Calculated properties

At the PBEsol level, ordered CsBr0.5I0.5 in P4/mmm, #123 shows a bulk modulus K of 14 GPa.
At the WC level, ordered PbSe0.75S0.25 in Pm-3m, #221 shows a bulk modulus K of 56 GPa.
According to r²SCAN+rVV10, AgAu in P4/mmm has a bulk modulus K of 141 GPa.
At the PET-OMat-S (machine-learned potential) level, HfZr3Mn8 in P3m1 shows a bulk modulus K of 143 GPa.
According to PBEsol, Rb2NaAgTi2O6 in C2, #5 has a bulk modulus K of 69 GPa.
At the PET-OMat-S (machine-learned potential) level, Mn2Fe3 in Fmmm, #69 shows a bulk modulus K of 182 GPa. When Mn2Fe3 (alloy, Fm-3m) is measured, the bulk modulus is 123 GPa (293 K, ultrasonic pulse-echo overlap).
According to PET-MAD-S 1.6 (machine-learned potential), Mg3Cd3S3TeSe2 in P31m, #157 has a bulk modulus K of 51 GPa.
At the PBE level, Sn3PbTe4 in Pm-3m shows a bulk modulus K of 41 GPa.
At the SevenNet-l3i5 (machine-learned potential) level, ordered Sn0.2Si0.3Ge0.5 in R3m, #160 shows a bulk modulus K of 65 GPa.
At the SevenNet-l3i5 (machine-learned potential) level, AlGa2Nb3N8 in Pm, #6 shows a bulk modulus K of 89 GPa.
According to SevenNet-l3i5+D3(BJ) (machine-learned potential), ordered HfSe1.5S0.5 in P-3m1, #164 has a bulk modulus K of 38 GPa.
According to MACE-MPA-0 (machine-learned potential), MgCd5S3Te3 in Pm has a bulk modulus K of 41 GPa.